Calculated properties

DFT-LDA run on GaAlB₂P₄ (Imm2) finished: V/N = 19 A^3/atom
DFT-LDA run on CdGeO₂Br₂ (Pmm2) (remark: doubtful) finished: DOS within ~0.2 eV of EF = 0.060 states/eV per atom
rev-vdW-DF2 run on GeBi₂Ga₂Te₇ (P-3m1), in the GeBi₂Sb₂Te₇ lattice finished: DOS within ~0.4 eV of EF = 0.334 states/eV per atom
r2SCAN+SOC run on Na₃VO₄ (I-42m) finished: V/N = 15 A^3/atom
SCAN run on RuCoAl₂ (P4/mmm) (remark: doubtful: it includes the strain energy of another functional's geometry) finished: heat of formation = -0.8 eV/atom
DFT-LDA run on Ga₂Al₂AsSb₃ (R3m) finished: electron effective mass m* = 0.09 m_e
PW91 run on PtAuNi₂Si₄ (Pm) finished: computed electronic band gap = 0.0 eV
DFT (PBE) run on In₂Ga₄PAs₅ (Pm), ε_biax = +1.6% in the (001) plane finished: strain-induced change in total energy = 4.792 meV/atom, half-trace of the in-plane stress tensor (compression negative) = 1.925 GPa
PBE0 run on SnGe3Se4 (Pm) finished: computed electronic band gap = 1.8 eV
DFT (PBEsol) run on GeSiO4 (I41md), +1% uniaxial strain along [110], other dimensions held finished: computed electronic band gap = 2.9 eV
MACE-MPA-0 (machine-learned potential) run on HfNbO4 (P21) finished: B0 = 216 GPa
DFT (PBE) run on Ti₃Mo₃CN₅ (P3m1) finished: lattice parameter a = 2.990 angstrom, length of lattice vector c = 15.41 angstrom, density = 7.147 g/cm³, ⟨dNN⟩ = 2.127 angstrom
DFT (PBEsol) run on CaZnC₂O₆ (R-3) finished: orientationally averaged effective hole mass (harmonic average) = 2.200 m_e
DFT (PBEsol) run on Sc3InAl2N6 (Cm), -0.75% biaxial strain in the (001) plane (remark: doubtful) finished: total (electronic + ionic) dielectric constant = 36
DFT (PBEsol) run on Co₂Ge (P6₃/mmc), at p = 15 GPa finished: V/N = 10 A^3/atom
MACE-MPA-0 (machine-learned potential) run on Ge₂HfSiO₆ (P4/mmm) finished: V/N = 12 A^3/atom
GLLB-SC run on ordered Mg₀.₅Zn₀.₅O (P3m1) (remark: doubtful) finished: orientationally averaged effective hole mass (harmonic average) = 0.905 m_e
DFT (PBEsol) run on KTl2AsO4 (I-42m) finished: density = 6.334 g/cm³, ⟨dNN⟩ = 2.087 angstrom, lattice parameter a = 6.702 angstrom, length of lattice vector c = 6.850 angstrom, average nearest-neighbor distance at the 4-coordinate Tl site = 2.660 angstrom
PBE+D3(BJ) run on InGaS2 (P-6m2) (remark: doubtful) finished: relative permittivity εr (electronic contribution, averaged over directions) = 6.982
DFT (PBE) run on SrSi₂ (P-3m1) finished: θD from elastic constants = 364.0 K [experiment: SrSi2 (P4332): Debye temperature = 380 K (polycrystal, from elastic constants, quoted from Hashimoto et al.)]
DFT (PBEsol) run on YbMg₂Sb₂ (P-3m1) finished: elastic modulus C33 = 72.68 GPa, elastic modulus C44 = 33.06 GPa, Poisson's ratio νH in the Hill approximation = 0.228, longitudinal wave speed cL in a polycrystal = 3.863 km/s, transverse acoustic velocity vT in polycrystalline form = 2.292 km/s, θD from elastic constants = 250.5 K
DFT (PBEsol) run on Zr₄O₇Te (Pmm2), -1.2% [010] uniaxial strain finished: V/N = 14 A^3/atom
PET-OMAD-S (machine-learned potential) run on Y₃In₂GaN₆ (P4mm) finished: lowest optical phonon frequency at Γ (imaginary shown as negative) = -222.9 cm^-1
PET-OMat-S (machine-learned potential) run on V₂Al (P4₂/mnm) finished: Voigt–Reuss–Hill shear modulus = 64.73 GPa, Young's modulus (Voigt–Reuss–Hill average) = 169.3 GPa, elastic modulus C11 = 251.2 GPa, elastic modulus C12 = 106.2 GPa, elastic modulus C13 = 98.94 GPa, elastic modulus C33 = 216.0 GPa
r2SCAN meta-GGA run on TiW (Cmmm) finished: DOS within ~0.2 eV of EF = 1.313 states/eV per atom, Fermi velocity averaged over the Fermi surface = 4.210 10⁵ m/s
HSE06@PBE run on wurtzite MgTe (P6₃mc), +3% [1-100] uniaxial strain finished: computed electronic band gap = 3.2 eV [experiment: unstrained MgTe (β, wurtzite, P63mc): band gap = 3.49 eV (direct)]
PBE+D3(BJ) run on SnSi₄C₇ (P-6) finished: computed lowest direct bandgap = 0.240 eV
DFT (PBE) run on LuYAl₂O₆ (Imm2), in the LaYAl₂O₆ lattice finished: computed lowest direct bandgap = 4.304 eV
MACE-MPA-0 (machine-learned potential) run on GeZrO3 (Pm-3m), on the lattice of SnZrO3 finished: B0 = 143 GPa
DFT (PBEsol) run on Lu₂AgGa (P4/mmm), at p = 6 GPa finished: V/N = 20 A^3/atom
AM05 run on A-type La₂O₃ finished: Voigt–Reuss–Hill shear modulus = 49.64 GPa, Young's modulus (Voigt–Reuss–Hill average) = 130.9 GPa, elastic modulus C11 = 217.0 GPa, elastic modulus C12 = 119.2 GPa, elastic modulus C13 = 82.68 GPa
PET-MAD-S 1.6 (machine-learned potential) run on ZrPtGe (F-43m) finished: lowest optical phonon frequency at Γ (imaginary shown as negative) = 179.3 cm^-1